DFT results

| crystal | symmetry | functional | remark | result | experiment |
|---|---|---|---|---|---|
| Gd2NiSi3 | C2221, orthorhombic | DFT (r2SCAN) | - | largest site-resolved magnetic moment 7.10 μ_B; saturation magnetisation μ_0M_s 0.01 T; Fermi-level spin polarization magnitude 10 %; E(lowest non-FM order) − E(FM) -3 meV per magnetic atom | - |
| MnB | I41/amd, tetragonal | DFT (r2SCAN) | - | density 6.50 g/cm3; energy above the lowest-energy combination of other phases 12 meV per atom; atomisation energy per atom 5.17 eV per atom; total DOS at the Fermi energy 0.29 per eV per atom | MnB (FeB type, Pnma): density 6.45 g/cm³ (directly measured, not X-ray, direct density measurement) |
| BaY2F8 | C2/m, monoclinic | DFT (r2SCAN) | - | magnetic moment per atom 0.00 μB per atom | - |
| Zr2Mn2InGa | Cmcm, orthorhombic | DFT (r2SCAN) | - | magnetic moment per atom 0.00 μB per atom | - |
| KHTeOF4 | P21, monoclinic | r²SCAN+rVV10 | - | V/N 14.8 Å3/atom | - |
| CdGaS2Cl | P3m1, trigonal | vdW-DF-cx | - | magnetic moment per atom 0.00 μB per atom | - |
| NdCu3Fe4O12 | Im-3, cubic | r²SCAN+U | - | E_form -1.62 eV per atom | - |
| Rb2Cu4Se3 | Fmmm | r²SCAN+rVV10 | - | E_form -0.40 eV per atom | - |
| CsMn2Be2As3 | R-3m, rhombohedral | r²SCAN+rVV10 | - | V/N 21.1 Å3/atom | - |
| PtBe | Pnma, orthorhombic | DFT (r2SCAN) | - | E_form -0.60 eV per atom | - |
| CrV4O6 | P1, triclinic | r²SCAN+U | - | largest site-resolved magnetic moment 2.40 μ_B; saturation magnetisation μ_0M_s 0.00 T; E(lowest non-FM order) − E(FM) -205.1 meV per magnetic atom | - |
| TcMnAs | P4/nmm | DFT (r2SCAN) | - | E_form -0.28 eV per atom | - |
| BaMnO2 | P21/m, monoclinic | r²SCAN+U | - | magnetic moment per atom 0.00 μB per atom | - |
| CdV2O5Cl2 | P21/m | r²SCAN+rVV10 | - | E_form -2.14 eV per atom | - |
| LaYOs4B4 | F222 | DFT (r2SCAN) | - | magnetic moment per atom 0.00 μB per atom | - |
| RbSn2F5 | P21/m | r²SCAN+rVV10 | - | V/N 18.5 Å3/atom | - |
| KHfTi2O6 | P21, monoclinic | r²SCAN+U | - | E_form -3.19 eV per atom | - |
| BaCO3 | R3m | DFT (PBE) | - | density 4.19 g/cm3; energy above the lowest-energy combination of other phases 22 meV per atom; atomisation energy per atom 6.09 eV per atom | BaCO3 (witherite, Pnma): density 4.3 g/cm³ |
| TiOF | P4/mmm | r²SCAN+rVV10 | the magnetic order is undecided | magnetic moment per atom 0.00 μB per atom | - |
| K2AuBi | Cmcm | DFT (PBE) | - | magnetic moment per atom 0.00 μB per atom | - |
| NaNiRuO4 | P-1 | r²SCAN+U | - | magnetic moment per atom 0.00 μB per atom | - |
| RbAuO2 | Cmcm | r²SCAN+rVV10 | - | density 6.34 g/cm3; atomisation energy per atom 3.48 eV per atom | density 6.2 g/cm³ (KCuO2 type, X-ray diffraction) |
| HfCu4Ga3 | P4/mmm, tetragonal | DFT (r2SCAN) | - | calculated E_gap 0.00 eV | - |
| Ca2Mn5Sn3 | I4/mmm, tetragonal | DFT (r2SCAN) | the magnetic order is undecided | magnetic moment per atom 0.00 μB per atom | - |
| WC | Fm-3m, cubic | DFT (PBE) | - | V/N 10.5 Å3/atom | WC (P-6m2): volume 10.38 Å³/atom (300 K, diffraction) |
| BaRh4P4 | Cmmm, orthorhombic | DFT (r2SCAN) | - | density 5.66 g/cm3; energy above the lowest-energy combination of other phases 25 meV per atom; atomisation energy per atom 5.09 eV per atom; total DOS at the Fermi energy 0.32 per eV per atom | - |
| Rb2Bi2(SeO3)3F2 | Cm, monoclinic | r²SCAN+rVV10 | - | E_form -1.56 eV per atom | - |
| LiAlF4 | Cmcm, orthorhombic | DFT (r2SCAN) | - | electronic contribution to the dielectric constant from r2SCAN 1.86 | - |
| La2CuSbS5 | Ima2, orthorhombic | r²SCAN+rVV10 | - | calculated E_gap 1.34 eV | band gap 2.06 eV |
| wurtzite CoO | - | PBEsol+DMFT at 600 K, paramagnetic | - | largest DMFT instantaneous local moment m_inst along the spin quantisation axis 2.88 μ_B; maximum persistent local moment μ_loc (one Cartesian component, paramagnetic DMFT) 2.9 μ_B; paramagnetic DFT+DMFT gap 2.5 eV | - |
| CuCrZrSe4 | Imma, orthorhombic | r²SCAN+rVV10 | - | largest site-resolved magnetic moment 2.92 μ_B; saturation magnetisation μ_0M_s 0.00 T; Fermi-level spin polarization magnitude 0.0 %; E(lowest non-FM order) − E(FM) -11 meV per magnetic atom | - |
| Li2MgMn3N3 | P21/m, monoclinic | DFT (r2SCAN) | - | E_form -0.52 eV per atom | - |